formula; symmetry; functional; remark; result; experiment
K2HgPdF6; #225; HSE06; -; E_form -2.0 eV per atom; -
Nb3RuOs2Ge3; #46; r2SCAN; -; mean atomic volume 16 A^3/atom; -
SrCd2I6; #164; r²SCAN+rVV10; -; mean atomic volume 38 A^3/atom; -
ZnW3N5; #8; r2SCAN; -; mean atomic volume 10 A^3/atom; -
ThMnCuGe2; P42/mmc; PBE; -; "ρ 9.07 g/cc; ΔE vs. competing phases 9 meV per atom; atomisation energy per atom 4.70 eV per atom; total DOS at the Fermi energy 0.41 per eV per atom"; -
InZrSe3; P-3m1; r²SCAN+rVV10; -; "ρ 5.45 g/cc; ΔE vs. competing phases 18 meV per atom; atomisation energy per atom 4.53 eV per atom"; -
TlBaPO4; #62; an optimally tuned hybrid (PBE-based); -; "short-range HFX fraction αSR (tuned) 32.2 %; Wannier function spread (tuning orbital) 1.30 Å²"; -
Pr2Mg5Bi5; #166; r2SCAN; 4f moments left out; net magnetic moment μ 0.0 μB/atom; -
tungsten trioxide; #129; DD-r²SCANH with spin-orbit coupling; -; calculated electronic band gap 2.1 eV; WO3 (P21/c): band gap = 2.72 eV
Na5Cu4O9; C2/m; r2SCAN; -; "largest local moment 0.82 μB; spontaneous magnetization 0.00 T; energy gain of the FM state over the most stable alternative spin configuration -140 meV per magnetic atom"; -
Sc3Si5; #189; r2SCAN; -; mean atomic volume 17 A^3/atom; -
TaReB2; #38; r2SCAN; -; mean atomic volume 11 A^3/atom; -
FeNiAs; P4/nmm; r2SCAN; -; "largest local moment 2.83 μB; spontaneous magnetization 0.00 T; absolute value of the spin polarization at EF 0.0 %; energy gain of the FM state over the most stable alternative spin configuration -106 meV per magnetic atom"; -
Li2TcCl6; R-3; r2SCAN; -; mean atomic volume 22 A^3/atom; -
LaAu2Al2; #139; r2SCAN; -; E_form -0.8 eV per atom; -
La6Co13Sn; #140; r2SCAN; -; net magnetic moment μ 1.0 μB/atom; -
LuCuFeO4; Cm; r²SCAN+U; -; E_form -2.2 eV per atom; -
MgMoO4·H2O; P-1; PBE; -; net magnetic moment μ 0.0 μB/atom; -
BeC2N4H2; #9; PBE; -; E_form -0.2 eV per atom; -
CsFeO2; Pca21; HSE06; -; mean atomic volume 19 A^3/atom; -
PtSi2As2; #4; a fit to the RPA's screening (on r²SCAN's bands); -; range-separation parameter 1.31 Å⁻¹; -
Nb2Se; #12; r2SCAN; -; mean atomic volume 19 A^3/atom; volume = 18.51 Å³/atom (diffraction)
Ta3Re3Si2B; #189; r2SCAN; -; net magnetic moment μ 0.0 μB/atom; -
USb2O6; #12; r2SCAN; -; fraction of antimony s states at the valence band edge 26 %; -